{"compound": "ZnSi2As2", "space_group": "I41/amd", "method": "r²SCAN+rVV10", "V/N [Å³ per atom]": 21.1}
{"compound": "2H-tungsten diselenide", "method": "optB86b-vdW", "V/N [Å³ per atom]": 20.6, "measured": "volume = 20.15 Å³/atom (diffraction)"}